Calculations on C15 yttrium dialuminide with vdW-DF2 yield an elastic tensor component C33 of 159 GPa, an elastic tensor component C44 of 49.0 GPa and an elastic tensor component C66 of 49.0 GPa. With B3LYP, we obtain for α-zirconium tungstate an elastic tensor component C33 of 150 GPa, an elastic tensor component C44 of 29.8 GPa and an elastic tensor component C66 of 29.8 GPa. As measured, ZrW2O8 (P213) has a C44 of 26.2 GPa (alpha, cubic, single crystal, 300 K, pulse-echo ultrasound). With revTPSS, we obtain for rock-salt muriate of potash (Fm-3m) an elastic tensor component C33 of 36.1 GPa, an elastic tensor component C44 of 6.4 GPa and an elastic tensor component C66 of 6.4 GPa. Experimentally, KCl (Fm-3m) has a C44 of 6.2 GPa (rock-salt, single crystal, 293 K). Calculations on PbAlO4B (Pnma) with HSE06+D3 yield an elastic tensor component C33 of 165 GPa, an elastic tensor component C44 of 99.4 GPa and an elastic tensor component C66 of 65.6 GPa.